Simulation summary

Q: What does r²SCAN give for Cd1 Ge1 O3 Zn1 (P21/c)?
A: The average volume per atom is 14.8 Å³ per atom.

Q: What does r²SCAN give for Ca6 Li1 Ni3 O12 (R32) (remark: the magnetic order is undecided)?
A: The highest magnetic moment on any atom is 1.89 μ_B, the spontaneous magnetization is 0.14 T and the energy advantage of parallel spin alignment over the best alternative arrangement is -3 meV per magnetic atom.

Task: estimate the r2SCAN+U+rVV10 result for iron dioxide (C2/m).
Answer: crystallographic density Dx 4.82 g/cm^3

Task: estimate the HSE result for Br1 Sb1 Te1 (Pnma).
Answer: calculated minimum direct energy gap 1.59 eV

Q: What does r²SCAN give for B2 Co1 Mn4 Si1 (I4/mcm)?
A: The net spin moment is 1.49 μ_B/atom.

Q: What does r²SCAN give for the (01-11) surface plane of berlinite (aluminum phosphate)?
A: The specific surface energy is 1.20 J/m2.

Task: estimate the r2SCAN+U result for B1 Mn1 O5 Y1 (P3c1) (remark: the magnetic order is undecided).
Answer: net spin moment 0.00 μ_B/atom

Task: estimate the r²SCAN result for Tl6Si2O7 (P-3).
Answer: formation energy -1.71 eV/atom

Q: What does r2SCAN+rVV10 give for HgGeSb2 (I-42d)?
A: The net spin moment is 0.00 μ_B/atom.

Task: estimate the r2SCAN+U result for Fe1 Li2 Mg1 O4 (Pmn21).
Answer: net spin moment 0.50 μ_B/atom

In the lab, S3 Sn1 Tl2 (C2/m) shows a band gap of 1.44 eV (indirect).
Q: What does DD-RSH-CAM with spin-orbit coupling give for S3 Sn1 Tl2 (Pnma)?
A: The calculated E_gap is 1.64 eV.

Task: estimate the r2SCAN+rVV10 result for Y2Co2Se5 (Immm).
Answer: highest magnetic moment on any atom 2.22 μ_B, spontaneous magnetization 0.00 T, unsigned degree of spin polarisation at EF 0.00 % and energy advantage of parallel spin alignment over the best alternative arrangement -156 meV per magnetic atom

Task: estimate the r²SCAN result for Fe2 Ga1 Nd6 (Immm).
Answer: formation energy -0.05 eV/atom

Task: estimate the derived from the RPA on formation and cohesion (on r2SCAN's orbitals) result for BaSrYNbO6 (F-43m).
Answer: E_form(RPA) normalised by the number of O atoms -5.57 eV

Task: estimate the r²SCAN result for I2 Mg5 O12 (R-3).
Answer: net spin moment 0.00 μ_B/atom

Task: estimate the r2SCAN+U+rVV10 result for Co2 O5 Sb2 (Pbam).
Answer: highest magnetic moment on any atom 2.50 μ_B, spontaneous magnetization 0.00 T and energy advantage of parallel spin alignment over the best alternative arrangement -24 meV per magnetic atom

Q: What does r2SCAN+rVV10 give for Br6 Si1 Yb1 (P-1) (remark: the magnetic order is undecided)?
A: The highest magnetic moment on any atom is 0.49 μ_B, the spontaneous magnetization is 0.02 T, the unsigned degree of spin polarisation at EF is 100 % and the energy advantage of parallel spin alignment over the best alternative arrangement is 0.0 meV per magnetic atom.

Task: estimate the r2SCAN+rVV10 result for As5 La1 Si3 (P-1).
Answer: crystallographic density Dx 4.69 g/cm^3, E_hull (compound itself excluded from the hull) 85 meV/atom and atomization energy per atom 4.19 eV/atom

Task: estimate the diffusion Monte Carlo on cohesion (with LDA's fixed nodes, against r2SCAN) result for cubic BaZrO3 (Pm-3m).
Answer: DMC correction to E_coh 0.02 eV/atom

Task: estimate the HSE06 with spin-orbit coupling result for Li1 S2 Sb1 (P-3m1).
Answer: calculated E_gap 1.42 eV

Task: estimate the r²SCAN result for magnesium bismuthide (R-3).
Answer: average volume per atom 31.6 Å³ per atom

Q: What does r²SCAN give for Ir2O3 (P21/c)?
A: The formation energy is -0.78 eV/atom.

Q: What does r²SCAN give for Mo1 Ni4 P1 (P-62m)?
A: The highest magnetic moment on any atom is 0.73 μ_B, the spontaneous magnetization is 0.49 T, the unsigned degree of spin polarisation at EF is 37 % and the energy advantage of parallel spin alignment over the best alternative arrangement is 25 meV per magnetic atom.

Task: estimate the r²SCAN result for Cr1 Fe1 Ni1 S4 (Imma).
Answer: net spin moment 0.00 μ_B/atom

Q: What does r2SCAN+DMFT at 600 K, paramagnetic give for TiBO3 (C2/c) (double counting: following, bands: r2scan, kelvin: 600)?
A: The calculated energy gap of the paramagnetic state from dynamical mean-field theory is 1.7 eV, the largest long-lived local moment along one axis in paramagnetic DMFT is 0.98 μ_B and the maximum DMFT instantaneous local moment √⟨m_z²⟩ is 1.29 μ_B.

Task: estimate the r2SCAN+rVV10 result for ZnGaPS (Pbcn).
Answer: net spin moment 0.00 μ_B/atom

Task: estimate the r2SCAN+rVV10 result for Ni2GeTe5 (Pm).
Answer: crystallographic density Dx 7.19 g/cm^3, E_hull (compound itself excluded from the hull) 97 meV/atom, atomization energy per atom 3.40 eV/atom and electronic DOS g(EF) 0.58 per eV per atom

Q: What does r²SCAN give for Cr1 Ir1 Ni2 (P4/mmm)?
A: The formation energy is -0.07 eV/atom.

When Na1 Sb1 Te2 (alloy, Fm-3m) is measured, the band gap is 0.47 eV.
Task: estimate the an optimally tuned hybrid with spin-orbit coupling result for Na1 Sb1 Te2 (R-3m).
Answer: calculated E_gap 0.93 eV

Task: estimate the r2SCAN+U result for the Ba4 Fe1 Nb1 O8 (102) surface (P21/c) (remark: perhaps lowered by a distortion).
Answer: specific surface energy 0.61 J/m2

Task: estimate the r²SCAN result for Cu2 O5 Ru2 (P-1).
Answer: highest magnetic moment on any atom 0.83 μ_B, spontaneous magnetization 0.00 T and unsigned degree of spin polarisation at EF 6 %

Task: estimate the r²SCAN result for Fe1 Hf1 Mn1 N3 (Pmm2) (remark: the magnetic order is undecided).
Answer: highest magnetic moment on any atom 3.78 μ_B, spontaneous magnetization 0.40 T, unsigned degree of spin polarisation at EF 5 % and energy advantage of parallel spin alignment over the best alternative arrangement -363 meV per magnetic atom